PET-OMat-S (machine-learned potential) predicts that tetragonal Ba2SrIn (P4/mmm, #123) has a cell volume per atom of 49.7 Å³ per atom. EAM (force field) predicts that trigonal ZrTi (P-3m1, #164) (4 + 4 superlattice) has a cell volume per atom of 20.7 Å³ per atom. r2SCAN gives high-pressure delta-V2O5 a cell volume per atom of 10.2 Å³ per atom. Experimentally, V2O5 (Pmmn) has a volume of 12.80 Å³/atom (292 K, diffraction). HSE06 gives α-Ti (P63/mmc) (-2% uniaxial strain along [0001]) a cell volume per atom of 17.0 Å³ per atom. Experiment gives unstrained Ti (P63/mmc) a volume of 17.66 Å³/atom (diffraction). r2SCAN+rVV10 predicts that hexagonal ZrPdSn (P63mc, #186) has a cell volume per atom of 20.1 Å³ per atom. In experiments on ZrPdSn (F-43m), the volume is 21.05 Å³/atom (diffraction). PBEsol predicts that α-PbO2-type GeO2 (+1.5% biaxial strain in the (001) plane) has a cell volume per atom of 9.4 Å³ per atom. Measurements on unstrained GeO2 (P42/mnm) find a volume of 9.23 Å³/atom (diffraction). r2SCAN gives tetragonal RaAuTeF (P4/nmm, #129) a cell volume per atom of 25.8 Å³ per atom. r2SCAN gives Al5N4Sb (I-4m2) a cell volume per atom of 13.5 Å³ per atom. rVV10 predicts that rhombohedral TeS2 (R-3m, #166) (-3% biaxial strain in the (0001) plane) has a cell volume per atom of 24.8 Å³ per atom. PET-OMat-S (machine-learned potential) gives GaAl2BAs4 (R3m) a cell volume per atom of 21.2 Å³ per atom. PET-MAD-S 1.6 (machine-learned potential) predicts that trigonal ScInGaN3 (P3m1, #156) (at 12 GPa) has a cell volume per atom of 10.5 Å³ per atom. HISS predicts that hexagonal TaNi2 (P6/mmm, #191) has a cell volume per atom of 12.7 Å³ per atom. When TaNi2 (I4/mmm) is measured, the volume is 13.11 Å³/atom (diffraction). PBEsol predicts that tetragonal B2PSb (P-4m2, #115) has a cell volume per atom of 14.4 Å³ per atom. LDA predicts that monoclinic YCuO2 (C2/m, #12) has a cell volume per atom of 14.7 Å³ per atom. optB88-vdW gives CoIn2 (I4/mcm) a cell volume per atom of 19.3 Å³ per atom. In the lab, CoIn2 (Fddd) shows a volume of 18.46 Å³/atom (diffraction). PBEsol predicts that orthorhombic Al4PAs3 (Amm2, #38) (at 6 GPa) has a cell volume per atom of 20.8 Å³ per atom.